First-principles data

- LaAuGa2 (space group Cmcm): r2SCAN+SOC calculated band gap 0.00 eV
- trigonal K2PbSnAs2(11-20) slab (space group No. 156), t_film = 4.2 Å: HISS+SOC calculated band gap 1.43 eV
- orthorhombic Pd3As2 (space group No. 72): r2SCAN meta-GGA calculated band gap 0.00 eV
- tetragonal Y2NiIn(110) slab (space group No. 123), t_film = 4.8 Å: GGA-PBEsol calculated band gap 0.00 eV
- rhombohedral BaAu6Ge(10-10) slab (space group No. 166), t_film = 9.8 Å: HSE06 hybrid DFT calculated band gap 0.00 eV
- orthorhombic ordered HfS0.5Se1.5 (space group No. 31), two-dimensional crystal, 1-layer-thick film: HISS calculated band gap 1.68 eV [measured: bulk HfS0.5Se1.5 (alloy, P-3m1): band gap 1.35 eV (300 K, optical absorption edge)]
- Mg2PdBi (space group P4/mmm), (110) surface, 9.3 Å film: HSE06 hybrid DFT calculated band gap 0.00 eV
- monoclinic RhCuSe4(100) slab (space group No. 10), t_film = 9.6 Å: HSE06 hybrid DFT calculated band gap 0.00 eV
- CaLa2Te3, slab model of the (10-10) surface, ≈12-Å-thick layer, film plane {211} in the underlying cubic frame, outermost La exchanged for Lu: HISS calculated band gap 0.00 eV
- tetragonal ordered AlP0.8Sb0.2(100) slab (space group No. 82), t_film = 13.3 Å: BLYP+D3 calculated band gap 0.68 eV
- Nb12Al5SiC6 (space group P-62m): vdW-DF-C09 calculated band gap 0.00 eV
- tetragonal BeAg2SiSe4 (space group No. 82): DD-RSH-CAM calculated band gap 2.74 eV
- orthorhombic PdNiTe(010) slab (space group No. 62), t_film = 3.7 Å: TM (remark: doubtful: the gap is so narrow that the bands may be crossed or inverted) calculated band gap 0.09 eV
- monoclinic Sr4Mg3Zn2(110) slab (space group No. 12), t_film = 4.3 Å: r2SCAN+rVV10 calculated band gap 0.00 eV
- tetragonal HfTiNbPd(110) slab (space group No. 99), t_film = 4.6 Å: MVS calculated band gap 0.00 eV
- GdAlO3 perovskite (space group Pnma), (100) surface, 5.3 Å film: PBEsol+SOC calculated band gap 2.77 eV [measured: bulk GdAlO3 (Pnma): optical gap 7.08 eV (host exciton energy)]
- Cu2BiSbS2F4 (space group Amm2): N12-SX calculated band gap 3.14 eV
- trigonal Pb5SnS4Se2(10-10) slab (space group No. 164), t_film = 10.9 Å: HSE06 hybrid DFT calculated band gap 1.21 eV
- tetragonal KTlCl4(001) slab (space group No. 88), t_film = 11.3 Å: HSE06 hybrid DFT calculated band gap 4.06 eV
- monoclinic HfZrTaS6 (space group No. 8): r2SCAN+D3(BJ) calculated band gap 0.00 eV
- monoclinic Au2Cu3Al2(001) slab (space group No. 12), t_film = 6.3 Å: r2SCAN meta-GGA calculated band gap 0.00 eV
- La2PdAl6, slab model of the (10-10) surface, film thickness ~10 Å, plane indexed on the ordered lattice, In replacing the outermost Al atoms: HSE06 hybrid DFT calculated band gap 0.00 eV
- tetragonal CsRbSe (space group No. 129): evGW0@r2SCAN calculated band gap 3.18 eV
- monoclinic Sc3In2Te6(110) slab (space group No. 12), t_film = 5.9 Å: HSE06 hybrid DFT calculated band gap 0.00 eV
- tetragonal Ru2CoAl3 (space group No. 123): HSE06 hybrid DFT calculated band gap 0.00 eV
- monoclinic SrLaO4(010) slab (space group No. 8), t_film = 6.1 Å: HSE06 hybrid DFT calculated band gap 0.00 eV
- monoclinic ordered Sn0.25Ge1.75Te (space group No. 8): HSE06 hybrid DFT calculated band gap 0.00 eV
- orthorhombic ordered ZnS0.6Se0.4(100) slab (space group No. 44), t_film = 7.7 Å: GGA-PBEsol calculated band gap 2.23 eV
- Sc2NiAg (space group P4/mmm): HSE06 hybrid DFT calculated band gap 0.00 eV
- GeSb2Se4 (space group R3m), sheet, 1 layer: HSE03 calculated band gap 0.31 eV
- Ag2CdGeS4 (space group I-42m), (100) surface, 11.2 Å film: HSE06 hybrid DFT calculated band gap 1.94 eV [measured: bulk Ag2CdGeS4 (orthorhombic, Pna2_1, Pna21): band gap 2.32 eV]
- orthorhombic ordered Mg0.2Zn0.8Se0.8Te0.2(010) slab (space group No. 44), t_film = 8.2 Å: HSE06 hybrid DFT calculated band gap 2.58 eV